DFT results

Calculations on a (100)-oriented surface of FNb₂O₇Ta (space group Cmmm, #65) with r2SCAN yield a specific surface energy of 0.6 J m⁻².
With r²SCAN, of the electrons alone, at long wavelengths, we obtain for ordered In₀.₅GaAl₀.₅O₃ (space group C2/c, #15) a refractive index of 1.911 and a birefringence of 0.046.
Calculations on AlFe₂O₆ (space group P321, #150) with r2SCAN yield a shear modulus of 113 GPa and a Young modulus of 286 GPa.
With HSE06, we obtain for boron subphosphide (space group R3̄m, #166) a magnetic moment of 0.0 μB per atom.
Calculations on the (510) surface of Fe3Sn4 (space group C2/m) with RPBE yield an electron work function of 4.1 eV.
Calculations on the (100) surface of PbB4O7 (space group Pmn21) with r2SCAN yield a specific surface energy of 0.9 J m⁻².
With r²SCAN, with a core hole, we obtain for Cu2InGaTe4 (space group I-4) (element: In) a site-averaged indium 3d5/2 XPS binding energy calculated with a core hole of 444.71 eV and a site-to-site spread in In 3d5/2 binding energy (max − min) of 0.00 eV.
With r2SCAN, we obtain for Ti3SnN (space group Pm-3m) a V/N of 15 Å3/atom.
Calculations on Ag3ZnAl2 (space group Pmmn) with r²SCAN+rVV10 yield a V/N of 16 Å3/atom.
In the lab, S4SiSr2 (P21/m) shows an optical gap of 4.35 eV (roughly, the onset of absorption, at an unstated temperature, by diffuse reflectance, on a powder). Calculations on S₄SiSr₂ (space group P2₁/m, #11) with DD-RSH-CAM with spin-orbit coupling yield a calculated E_g of 4.7 eV.
Calculations on BaLa₄O₆ (space group Cmcm, #63) with r2SCAN yield a V/N of 18 Å3/atom.
Calculations on a (100)-oriented surface of As₇BiIn₈ (space group F4̄3m, #216) with r²SCAN+rVV10 yield a specific surface energy of 0.8 J m⁻².
With r2SCAN, we obtain for HfMoP (space group P-62m) a formation energy per atom of -1.0 eV atom⁻¹.
Calculations on a (103)-oriented surface of Cd₂Ge₂K (space group I4/mmm, #139) with r2SCAN yield an electron work function of 3.7 eV.
With RPBE, we obtain for a (0001)-oriented surface of As₄Ca₃Cu₂Pb₂ (space group P3̄m1, #164) an E_ad of O using RPBE of 1.768 eV, a *OOH adsorption energy ΔE from RPBE of 3.86 eV and an energy of adsorption of O minus that of OOH using the Hammer–Hansen–Nørskov revised PBE (RPBE) functional of -2.09 eV.
Calculations on the (21-31) surface of Nd4Zr3TiO14 (space group R-3m) with r2SCAN yield a specific surface energy of 1.2 J m⁻².